{"compound": "Ti3Sb", "space_group": "Pm-3n", "method": "r2SCAN+SOC", "N(E) within ~0.4 eV of E_F [states/eV per atom]": 1.402}
{"compound": "cubic PdCaF6", "space_group": "No. 225", "system": "+3% equibiaxial strain in (111), other strain components zero", "method": "r2SCAN", "lowest optical phonon frequency at Γ (imaginary shown as negative) [1/cm]": 38.38, "orientationally averaged electronic relative permittivity ε_r,∞": 2.203, "static refractive index n(0) averaged over directions": 1.484, "n_e − n_o": -0.005}
{"compound": "tetragonal Ca3STe2", "space_group": "No. 139", "system": "same cell size and shape as Sr3STe2", "method": "LDA", "calculated energy gap [eV]": 1.85}
{"compound": "tetragonal MgSeO4", "space_group": "No. 82", "system": "(001) in-plane biaxial strain of +1.5%", "method": "PBEsol", "cell volume per atom [Å³/atom]": 19.0}
{"compound": "orthorhombic Al5Ru3", "space_group": "No. 25", "method": "PET-MAD-S 1.6 (machine-learned potential)", "cell volume per atom [Å³/atom]": 14.2}
{"compound": "monoclinic AlInCu2O4", "space_group": "No. 12", "method": "PBEsol", "remark": "doubtful", "orientationally averaged electronic relative permittivity ε_r,∞": 5.493, "mean κ_lat (T = 300 K) [W/m·K]": 18.50, "average lattice thermal conductivity of the isotopically pure crystal at 300 K [W/m·K]": 18.67, "static refractive index n(0) averaged over directions": 2.344}
{"compound": "tetragonal InMn2AgTe4", "space_group": "No. 121", "method": "mBJ", "max. atomic spin moment m_s [Bohr magnetons]": 4.170}
{"compound": "trigonal WIn2Ba3O9", "space_group": "No. 164", "method": "r2SCAN", "E_f [eV atom⁻¹]": -2.61}
{"compound": "monoclinic Hg3Cd2STe4", "space_group": "No. 8", "system": "uniaxial [010] strain of -0.8%", "method": "PET-MAD-S 1.6+D3(BJ) (machine-learned potential)", "cell volume per atom [Å³/atom]": 32.6}
{"compound": "rhombohedral Al2Ca3Se6", "space_group": "No. 146", "method": "PET-OMat-S (machine-learned potential)", "cell volume per atom [Å³/atom]": 29.5}
{"compound": "monoclinic In2GaP2Bi", "space_group": "No. 8", "method": "PET-OMat-S (machine-learned potential)", "incompressibility [GPa]": 48}
{"compound": "monoclinic YLaRbKTe4", "space_group": "No. 10", "system": "(001) in-plane biaxial strain of -1.6%", "method": "DD-RSH-CAM", "calculated direct band gap [eV]": 2.363}
{"compound": "tetragonal In2Pd", "space_group": "No. 129", "method": "PBEsol", "cell volume per atom [Å³/atom]": 20.4}
{"compound": "CaMgPtGe2", "space_group": "I-4m2", "method": "PET-OMat-S (machine-learned potential)", "lowest optical phonon frequency at Γ (imaginary shown as negative) [1/cm]": 77.04}
{"compound": "YBiO4", "space_group": "C2/c", "method": "PBEsol", "lowest optical phonon frequency at Γ (imaginary shown as negative) [1/cm]": 99.28}
{"compound": "Li4BaP2", "space_group": "R-3m", "method": "PBEsol", "harmonic mean of the directional hole effective masses [mₑ]": 0.482, "modulus of rigidity (Hill average) [GPa]": 33.03, "E_VRH [GPa]": 78.48, "elastic stiffness c11 [GPa]": 94.99, "elastic stiffness c12 [GPa]": 18.34}
{"compound": "tetragonal Cu3YCa2", "space_group": "No. 123", "method": "MS-B86bl", "cell volume per atom [Å³/atom]": 22.5}
{"compound": "LaLuScAu3", "space_group": "I4/mmm", "method": "HSE06", "cell volume per atom [Å³/atom]": 22.6}
{"compound": "tetragonal AgSrF4", "space_group": "No. 140", "method": "PBEsol", "E_f [eV atom⁻¹]": -2.51}
{"compound": "trigonal RhLiSe2", "space_group": "No. 164", "method": "HSE06", "calculated energy gap [eV]": 1.34}
{"compound": "trigonal Zn3MgSe2Te2", "space_group": "No. 156", "system": "P = 8 GPa", "method": "r2SCAN", "calculated energy gap [eV]": 1.56}
{"compound": "trigonal InHgCsBr6", "space_group": "No. 149", "method": "r2SCAN", "lowest optical phonon frequency at Γ (imaginary shown as negative) [1/cm]": 29.00, "orientationally averaged electronic relative permittivity ε_r,∞": 3.135, "static refractive index n(0) averaged over directions": 1.770}
{"compound": "rhombohedral WCl6", "space_group": "No. 148", "system": "P = 4 GPa", "method": "PET-OMAD-S+D3(BJ) (machine-learned potential)", "lowest optical phonon frequency at Γ (imaginary shown as negative) [1/cm]": 103.2}
{"compound": "orthorhombic Al2Cu", "space_group": "No. 71", "observed": "Al2Cu (θ, tetragonal, I4/mcm): density = 4.34 g/cm³", "method": "PBEsol", "ρ [g/cm^3]": 4.549, "⟨d_NN⟩ [Å]": 2.669, "a-axis lattice constant [Å]": 2.727, "b-axis lattice constant [Å]": 3.708, "unit-cell edge length c [Å]": 8.484, "average Cu-site bond length (10 nearest neighbors) [Å]": 2.680}
{"compound": "orthorhombic In2Ir2B", "space_group": "No. 71", "method": "OFR2", "N(E) within ~0.2 eV of E_F [states/eV per atom]": 0.311}
{"compound": "Mg2NiIr", "space_group": "Fm-3m", "method": "r2SCAN", "remark": "without LO-TO splitting", "highest optical phonon frequency at Γ [1/cm]": 342}
{"compound": "triclinic Ag4Mg2Si2Se5S3", "space_group": "No. 1", "method": "r2SCAN", "electron effective mass m* [mₑ]": 0.20}
{"compound": "tetragonal SnZn2SiP4", "space_group": "No. 82", "method": "r2SCAN+D3(BJ)-ATM", "electron effective mass m* [mₑ]": 0.40}
{"compound": "orthorhombic Hg6STe5", "space_group": "No. 21", "system": "same cell size and shape as Cd6STe5", "method": "r2SCAN", "calculated energy gap [eV]": 0.00}
{"compound": "trigonal La2O2Se", "space_group": "No. 164", "system": "P = 0.5 GPa", "observed": "La2O2Se (P-3m1) at ambient pressure: volume = 20.44 Å³/atom (diffraction)", "method": "HSEsol", "cell volume per atom [Å³/atom]": 20.0}
{"compound": "monoclinic Pb4As2ClBr", "space_group": "No. 10", "method": "HSE06", "calculated energy gap [eV]": 0.00}
{"compound": "rhombohedral Sn2CdZnO6", "space_group": "No. 146", "method": "MACE-MPA-0 (machine-learned potential)", "cell volume per atom [Å³/atom]": 12.3}